Within rSCAN, MoTiCa₂O₆ (space group I4/m) (remark: doubtful) is found to have a largest on-site spin moment of 1.409 Bohr magnetons. Within DFT-PBEsol, a 2D sheet of VS₂ (vanadium disulfide) (lattice fixed to that of NbS₂) is found to have a largest on-site spin moment of 0.709 Bohr magnetons. Within DFT-r2SCAN, Ni₄ZnO₇ (space group C2/c) is found to have a largest on-site spin moment of 1.780 Bohr magnetons. Within PBE+U, AlFeBi₂O₆ (space group C2/m) (remark: doubtful) is found to have a largest on-site spin moment of 4.223 Bohr magnetons. CoRh2O4 (space group Fd-3m) was studied in PBE+U, where its largest on-site spin moment equals 2.640 Bohr magnetons. In experiments on CoRh2O4 (Fd-3m), the ordered moment is 3.11 μB (cubic spinel, for Co, 4 K, neutron powder diffraction). Cr₂LaLiO₆ (space group Pmc2₁) was studied in DFT-r2SCAN, where its largest on-site spin moment equals 2.180 Bohr magnetons. MnNb₂O₆ (manganese niobate) (space group P4₂/mnm) was studied in DFT-HSE06, where its largest on-site spin moment equals 4.485 Bohr magnetons. Within DFT-HSE06, alpha-cobalt(II) iodide (remark: not the ground state) is found to have a largest on-site spin moment of 2.644 Bohr magnetons. Zn₂Ni₁₁O₁₃ (space group Immm) was studied in PBE+U, where its largest on-site spin moment equals 1.770 Bohr magnetons. Na4CuPdF8 (space group P-1) (+1.6% biaxial strain in the (100) plane) was studied in DFT-HSE06, where its largest on-site spin moment equals 0.815 Bohr magnetons. Within PBE+U, Ti₂Cu₂MnF₁₄ (space group Cm) is found to have a largest on-site spin moment of 4.670 Bohr magnetons. K2Fe6O7 (space group Pnnm) was studied in DFT-r2SCAN, where its largest on-site spin moment equals 3.560 Bohr magnetons. H₄MnO₂BrCl (space group Cm) (+1.5% strain along [010], no Poisson relaxation) was studied in DFT-PBE, where its largest on-site spin moment equals 4.129 Bohr magnetons. Ga₃NiSr (space group Cmcm) was studied in DFT-PBE, where its largest on-site spin moment equals 0.000 Bohr magnetons. ilmenite-type MnGeO3 (space group R-3) was studied in PBE+U, where its largest on-site spin moment equals 4.610 Bohr magnetons. Experiment gives it an ordered moment of 4.6 μB (for Mn, 4.2 K, time-of-flight neutron powder diffraction). Li8VO6 (space group R-3) (+2% biaxial strain in the (0001) plane, other dimensions held) was studied in DFT-PBE, where its largest on-site spin moment equals 0.976 Bohr magnetons, its elastic strain energy equals 4.514 meV per atom and its average in-plane stress (σxx + σyy)/2 (tensile > 0) equals 4.740 GPa.